Crystal, Symmetry, Case, Theory, Remark, Result, experimental value
CoPdAg2In, P3m1, -, HSE06, without LO-TO splitting, maximum zone-center phonon frequency (no LO-TO splitting) 212 cm^-1, -
Cs4OI2, I4/mmm, -, MS-PBEl, -, CBM effective mass 0.41 m_0, -
LiMgZn3Al, R3m, -, vdW-DF, doubtful, mean density of states in a window of roughly ±0.4 eV centred on EF 0.244 states/eV per atom, -
rhombohedral nickel(III) fluoride, R-3c, -, r2SCAN, -, magnetization M 0.25 Bohr magnetons per atom, -
K2GeMoN4, I-4, -, PBEsol, -, directionally averaged hole effective mass (harmonic mean) 1.383 m_0; isotropic shear modulus μ (Hill approximation) 28.25 GPa; polycrystalline Young's modulus (Hill) 74.33 GPa; elastic tensor component C11 133.4 GPa; elastic tensor component C12 28.41 GPa, -
iron monoaluminide (FeAl), Imma, P = 2 GPa, HSE06, doubtful: it relaxed to a cell whose proportions differ from the given one's by over 8%; without LO-TO splitting, maximum zone-center phonon frequency (no LO-TO splitting) 378 cm^-1, -
magnesium aluminium oxide spinel, Fd-3m, uniaxially strained by -1.5% along [111], r2SCAN, without LO-TO splitting, maximum zone-center phonon frequency (no LO-TO splitting) 782 cm^-1, "unstrained MgAl2O4 (cubic spinel, Fd-3m): highest zone-centre phonon 768 cm⁻¹ (single crystal, confocal Raman)"
ZrTi2Ru, P4/mmm, -, HSE06, -, mean density of states in a window of roughly ±0.2 eV centred on EF 0.767 states/eV per atom; mean Fermi velocity ⟨vF⟩ 3.681 10⁵ m/s, -
PtSBr2, P2_1/m, ε_biax = -1% in the (100) plane, rVV10, -, V/N 25.2 Å³/atom, -
LaNi2BiC, Cmcm, -, r2SCAN, -, lowest ω_opt(Γ) (< 0 if imaginary) 56.99 cm^-1, -
LaHSe2, P2_1/m, -, SevenNet-0 (machine-learned potential), -, formation energy from the elements -1.29 eV/atom, -
Ag3InAl2Se6, I-4, -, MACE-MPA-0 (machine-learned potential), -, formation energy from the elements -0.57 eV/atom, -
TiNbZn6, P4/mmm, -, PET-OMat-S (machine-learned potential), -, isotropic shear modulus μ (Hill approximation) 57.10 GPa; polycrystalline Young's modulus (Hill) 147.2 GPa; elastic tensor component C11 159.0 GPa; elastic tensor component C12 96.85 GPa; elastic tensor component C13 94.50 GPa; elastic tensor component C33 154.7 GPa, -
Cd5ZnSe2S2Te2, Cm, -, PBEsol, -, directionally averaged hole effective mass (harmonic mean) 0.202 m_0; isotropic shear modulus μ (Hill approximation) 16.51 GPa; polycrystalline Young's modulus (Hill) 44.77 GPa; maximum zone-centre phonon frequency ω_max of the modelled cell 290.0 cm^-1; alloy formation enthalpy from the Cm parent compounds Cd5ZnSe4Te2 and Cd5ZnS4Te2 -0.363 meV/atom; Poisson's ratio (Voigt–Reuss–Hill average) 0.356, -
Ca2Au2AsP, P3m1, +3.6% shear deformation between [0001] and [11-20], CAM-B3LYP, -, E(ε) − E(0) 2.295 meV/atom; shear stress component 0.917 GPa, -
V4Cr, R-3m, +2.25% shear deformation between [11-20] and [0001], MACE-MPA-0 (machine-learned potential), -, lowest ω_opt(Γ) (< 0 if imaginary) 212.3 cm^-1, -
La2Ag4ZnIn3, Amm2, -, PET-OMAD-S (machine-learned potential), without LO-TO splitting, maximum zone-center phonon frequency (no LO-TO splitting) 220 cm^-1, -
zinc tin diphosphide (ZnSnP2), P-4m2, ε_biax = -1% in the (001) plane, r2SCAN, -, calculated Eg^dir 0.994 eV, unstrained ZnSnP2 (I-42d): band gap 1.66 eV
BSiSbN4, R3, -, r2SCAN+rVV10, -, directionally averaged hole effective mass (harmonic mean) 1.543 m_0, -
wurtzite magnesium selenide, P6_3mc, ε_biax = -4.5% in the (10-10) plane, MN12-SX, -, calculated Eg^dir 3.696 eV, "unstrained MgSe (zinc blende, F-43m): band gap 4.05 eV (300 K)"
CsNaPdH2, I4mm, ε_biax = -1.5% in the (001) plane, LDA, -, E(ε) − E(0) 1.276 meV/atom; mean biaxial stress (tension positive) -0.690 GPa, -
IrIn6, P4/mmm, P = 1 GPa, r2SCAN, -, lattice parameter a 4.572 Å; unit-cell edge length c 7.925 Å; volumetric mass density 8.832 g/cm³; mean nearest-neighbour distance 2.892 Å; minimum first-shell distance around In 2.756 Å; maximum first-shell In–neighbour separation r_max 3.331 Å, -
Be2CuInTe4, I-42m, -, LDA, -, Debye temperature derived from elastic moduli 255.4 K, -
CuV2O6, P-1, +0.5% uniaxial strain along [001], r2SCAN, -, magnetization M 0.11 Bohr magnetons per atom, -